Simulation summary

Within r2SCAN, BaSrTi2O6 (barium strontium titanium oxide) (P4/mmm, #123) (remark: doubtful: it includes the strain energy of another functional's geometry) is found to have a formation energy of -3.45 eV/atom.
Within r²SCAN+rVV10, PbSiCTe (R3m) is found to have a formation energy of 0.58 eV/atom.
Within LDA, WO3 (tungsten oxide) (P4/nmm, #129) is found to have a formation energy of -2.45 eV/atom. Experiment gives WO3 (P21/c) a formation enthalpy of -842.9 kJ/mol.
Within PET-MAD-S 1.6 (machine-learned potential), TaSi5C6 (P3m1) is found to have a formation energy of -0.23 eV/atom.